Computed values

rhombohedral AgGaSeTe (space group R3m)
functional: PBE+D3(BJ)
theoretical band gap: 0.00 eV

orthorhombic AlB₃Sb₄ (space group Imm2)
functional: PBE+D3(BJ)
theoretical band gap: 0.00 eV

trigonal CoRh (space group P3m1), fixed CoFe cell
functional: PBE
theoretical band gap: 0.00 eV

chalcopyrite CuGaSe2 (space group I-42d), at 2 GPa
functional: r²SCAN
theoretical band gap: 0.69 eV
expt.: CuGaSe2 (chalcopyrite, I-42d) at ambient pressure: band gap = 1.68 eV

trigonal Cd₂ZnSe₃ (space group P3m1)
functional: GW (G0W0 from PBE)
theoretical band gap: 1.37 eV
expt.: Cd2ZnSe3 (alloy, P63mc): band gap = 1.99 eV (295 K, photoluminescence)

LaCu3Pt2 (space group P6/mmm), +1.6% uniaxial strain along [1-100]
functional: PBEsol
theoretical band gap: 0.00 eV

monoclinic ordered Ga₀.₅Al₀.₅N (space group Cm), Cm atomic arrangement with 44% mixed pairs
functional: B3LYP
theoretical band gap: 4.73 eV

cubic SrS (space group Fm-3m), fixed SrSe cell
functional: GW (G0W0 from PBE)
theoretical band gap: 4.22 eV
expt.: unstrained SrS (Fm-3m): band gap = 4.1 eV

orthorhombic ordered Cu₂Sb₀.₂₅As₀.₇₅ (space group Amm2), ε_biax = +1% in the (010) plane
functional: LDA
theoretical band gap: 0.00 eV

monoclinic InGaS₃ (space group C2/m), ε_biax = -2% in the (100) plane
functional: PBE0@PBE
theoretical band gap: 2.51 eV
expt.: unstrained InGaS3 (P61): band gap = 2.73 eV (imaging spectroscopic ellipsometry)

hexagonal ordered FeGe₀.₅Si₀.₅ (space group P-6m2)
functional: WC
theoretical band gap: 0.00 eV

ZrS2 (space group Pca21)
functional: HSE06@PBE
theoretical band gap: 1.89 eV
expt.: ZrS2 (phase not stated): band gap = 1.68 eV (single crystal, 298 K, indirect, E perpendicular to c, optical transmission)

ZrSe2 (space group P-3m1)
functional: r2SCAN+rVV10
theoretical band gap: 0.29 eV
expt.: band gap = 1.12 eV (single crystal, optical absorption)

B2 CsCl, 1.5 GPa
functional: HSE06@PBE
theoretical band gap: 6.54 eV
expt.: CsCl (Pm-3m) at ambient pressure: band gap = 8.4 eV (approximate, exciton absorption not clearly separated, optical absorption)

Ga4PAsSb2 (space group Cm), +0.8% biaxial strain in the (001) plane
functional: HSE06
theoretical band gap: 1.01 eV

tetragonal ScNbO₄ (space group I4₁/a), 5 GPa
functional: r²SCAN
theoretical band gap: 3.83 eV
expt.: ScNbO4 (monoclinic wolframite-type, P2/c) at ambient pressure: band gap = 4.8 eV (powder, UV-vis diffuse reflectance)